Simulation summary

| crystal | symmetry | case | theory | remark | result | experimental value |
|---|---|---|---|---|---|---|
| Co₃Li₂NaO₆ | No. 12 | - | PET-OMAD-S (machine-learned potential) | - | shear modulus (Hill average) 94.89 GPa; Young's modulus (Hill average) 236.1 GPa; highest zone-centre vibration of the computed cell 618.7 cm⁻¹; energy of mixing from LiCoO2 and NaCoO2 in the R-3m structure 23.61 meV/atom; Poisson's ratio (Hill average) 0.244; longitudinal speed of sound in a polycrystal 7.436 km/s | - |
| zincblende ZnSe | - | - | PBEsol on HSE06 bands + spin-orbit coupling | - | electron mobility at 300 K (mean over directions) 792.5 cm²/(V s); electron mobility at 300 K (in the strained plane, on average) 792.5 cm²/(V s); electron mobility at 300 K (normal to the strained plane) 792.5 cm²/(V s); hole mobility at 300 K (mean over directions) 77.01 cm²/(V s); hole mobility at 300 K (in the strained plane, on average) 77.01 cm²/(V s); hole mobility at 300 K (normal to the strained plane) 77.01 cm²/(V s) | electron mobility = 530 cm²/(V s) (zincblende, 298 K), hole mobility = 28 cm²/(V s) (zincblende, 300 K, intrinsic) |
| Nb₂TaTiN₄ | No. 99 | - | PET-OMat-S (machine-learned potential) | - | lowest optical phonon at the zone centre (negative if imaginary) 80.85 cm⁻¹ | - |
| ordered Cd₀.₅Hg₀.₅S | No. 156 | - | PET-OMAD-S (machine-learned potential) | without LO-TO splitting | highest zone-center phonon frequency 289 cm-1 | - |
| TiGeO₄ | No. 65 | - | HSE06 hybrid DFT | - | calculated band gap 2.94 eV | - |
| wurtzite SiC | - | external pressure of 3 GPa | DFT (PBEsol) | - | calculated smallest direct gap 3.865 eV | SiC (3C, F-43m) at ambient pressure: smallest direct gap = 6.0 eV (298 K) |
| zincblende GaAs | - | ε_[110] = +1.2%, uniaxial | PET-OMAD-S (machine-learned potential) | - | energy relative to the unstrained cell 0.987 meV/atom; uniaxial stress, positive in tension 1.155 GPa | - |
| AgCuAl | F-43m | - | r2SCAN meta-GGA | without LO-TO splitting | highest zone-center phonon frequency 238 cm-1 | - |
| Ga₂La | No. 191 | - | DFT (PBEsol) | - | resistivity times mean free path, ρλ (in the basal plane) 15.44 10⁻¹⁶ Ω m²; resistivity times mean free path, ρλ (along c) 20.73 10⁻¹⁶ Ω m² | - |
| BN | No. 216 | +3% biaxial strain parallel to (110) | GW (G₀W₀@PBE) | - | calculated band gap 5.73 eV | unstrained BN (zinc blende, F-43m): band gap = 6.36 eV (8 K, luminescence excitation spectroscopy) |
| AuAg₂ | No. 166 | - | DFT (PBEsol) | - | density of states within about 0.2 eV of the Fermi level 0.270 states/eV per atom; mean Fermi velocity 12.79 10⁵ m/s; Drude plasma energy (mean over directions) 8.479 eV; Drude plasma energy (in the basal plane) 8.800 eV; Drude plasma energy (along c) 7.796 eV; resistivity times mean free path, ρλ (mean over directions) 9.023 10⁻¹⁶ Ω m² | - |
| δ-TiH2 | Fm-3m | +2% biaxial strain in the (001) plane | PET-MAD-S 1.6 (machine-learned potential) | - | volume 7.3 Å³/atom | unstrained TiH2 (Fm-3m): volume = 7.42 Å³/atom (diffraction) |